Computed values

With HSE06, we obtain for BaZrTeO6 (P-6c2) a theoretical VBM–CBM gap of 4.35 eV.
With an optimally tuned hybrid, we obtain for CaMg₂N₂ (calcium magnesium nitride) (P3̄m1) a theoretical VBM–CBM gap of 3.65 eV. Experiment gives it a band gap of 3.25 eV (powder, optical reflectance).
Calculations on BaC2O4F2 (Ccce) with HSE06 yield a theoretical VBM–CBM gap of 7.59 eV.
Calculations on Cs₂Te₅ (Cmcm) with HSEsol yield a theoretical VBM–CBM gap of 0.92 eV.
Calculations on Lu₂ZnZrO₆ (R3) with HSE06 yield a theoretical VBM–CBM gap of 5.78 eV.
With HSE06, we obtain for Ca₄Cd₂AsP₃ (Cm) a theoretical VBM–CBM gap of 1.91 eV.
With HSE06, we obtain for Be₃OF₄ (Ima2) a theoretical VBM–CBM gap of 10.42 eV.
Calculations on CaSiN₂ (calcium silicon nitride) (I4̄2d) with HSE06 yield a theoretical VBM–CBM gap of 5.42 eV. Experiment gives CaSiN2 (Pbca) an optical gap of 4.5 eV (at an unstated temperature, by diffuse reflectance).
With r2SCAN, we obtain for Ba₂SrSi₃O₉ (Cmc2₁) a theoretical VBM–CBM gap of 4.65 eV.
Calculations on NaAlC (P6₃/mmc) with r2SCAN yield a theoretical VBM–CBM gap of 0.37 eV.
With r2SCAN+rVV10, we obtain for LaAgSb₂ (P4/nmm) a theoretical VBM–CBM gap of 0.00 eV. Measurements on it find a band gap of 0 eV (a metal, no gap).
With HSE06, we obtain for LuHfNbO6 (Pc) a theoretical VBM–CBM gap of 4.87 eV.